Computed values

1. rhombohedral CaFeSb2O6 (space group R3): vdW-DF-C09 V/N 13.3 Å³/atom
2. tetragonal UPt2Si2 (space group I4/mmm): MACE-MPA-0 (machine-learned potential) V/N 17.1 Å³/atom; vs lab value: UPt2Si2 (P4/nmm): volume 17.07 Å³/atom (diffraction)
3. tetragonal MgB2Te4 (space group I4/m): DFT (LDA) V/N 24.3 Å³/atom
4. rhombohedral PbCrF6 (space group R-3m): DFT (PBEsol) total magnetic moment per atom 0.25 μB/atom
5. CrSb2O6 (space group P42/mnm): TM (remark: doubtful: it includes the strain energy of another functional's geometry) formation energy -1.68 eV/atom
6. monoclinic CdN6 (space group P2_1/c): PET-OMat-S+D3(BJ) (machine-learned potential) min. optical phonon freq. at Γ (imag. as negative) -29.64 1/cm
7. tetragonal Ta2OsIr2NiZn2 (space group P-4m2): PBEsol+DMFT highest long-lived on-site d-electron moment in the paramagnetic (PM) phase 0.102 Bohr magnetons, max. d-shell μ_inst 0.982 Bohr magnetons, quasiparticle mass enhancement 1/Z 1.101
8. orthorhombic NbCo (space group Pnma): DFT (r2SCAN) V/N 13.9 Å³/atom
9. tetragonal TiNi2Ga (space group P4/mmm), -1.6% biaxial strain in the (001) plane: MS1 N(E) within ~0.2 eV of EF 0.686 states/eV per atom, average Fermi velocity 3.763 10⁵ m/s, ΔE vs. the undeformed cell 2.722 meV/atom, mean biaxial stress (tension positive) -2.561 GPa
10. orthorhombic WMoRu5Ag (space group Amm2): DFT (r2SCAN) calculated energy band gap 0.00 eV
11. rhombohedral MgPd4O8 (space group R-3m): DFT (PBEsol) (remark: doubtful: the cells may differ in a second way, such as a distortion that only some of them made, so their differences needn't come from the stated change) N(E) within ~0.4 eV of EF 0.619 states/eV per atom
12. ScHfSn (space group P4/nmm): DFT (r2SCAN) lattice constant a 4.232 Å, unit-cell edge length c 7.812 Å, mass density 8.120 g/cm³, average distance from each atom to its closest neighbor 3.009 Å
13. hexagonal RuCo5 (space group P-62m): r2SCAN+rVV10 V/N 11.2 Å³/atom
14. monoclinic CMn2 (space group C2/m), spins parallel: PBEsol+SOC total magnetic moment per atom 1.17 μB/atom
15. orthorhombic ordered Sc3Zr0.5Ti0.5 (space group Pmm2): DFT (PBEsol) formation energy 0.04 eV/atom
16. orthorhombic BeSiN2 (space group Pna21): HSE06@PBE calculated Eg^dir 6.681 eV
17. Mg2CdZnTe4 (space group Pm): hybrid DFT (HSE06) mass density 4.656 g/cm³, average distance from each atom to its closest neighbor 2.735 Å, lattice constant a 7.848 Å, lattice constant b 4.522 Å, unit-cell edge length c 7.857 Å, angle between the a and c axes of the conventional cell 109.6 °
18. ReRu4Co3 (space group Cmm2), at 1.5 GPa: DFT (r2SCAN) N(E) within ~0.2 eV of EF 0.871 states/eV per atom, electron spin polarization in an energy window around EF 0.30 %, largest local magnetic moment (spin contribution) 1.494 Bohr magnetons
19. rhombohedral Sc2Rh4ZnPb (space group R-3m): rev-vdW-DF2 N(E) within ~0.2 eV of EF 0.240 states/eV per atom
20. tetragonal Ti4NbN4 (space group I4/m): r2SCAN-L N(E) within ~0.2 eV of EF 0.473 states/eV per atom
21. tetragonal GaCu2Ag (space group P4/mmm), on the lattice of AuCu2Ag: HSE12s calculated energy band gap 0.00 eV
22. stannite-type Cu2CdSnTe4: hybrid DFT (HSE06) calculated energy band gap 0.67 eV
23. triclinic ZnTl3AsSe4 (space group P1): hybrid DFT (HSE06) calculated energy band gap 0.74 eV
24. orthorhombic Mg3NbO4 (space group Cmmm): SevenNet-0 (machine-learned potential) highest phonon frequency at q = 0 for the cell used in the calculation 567.9 1/cm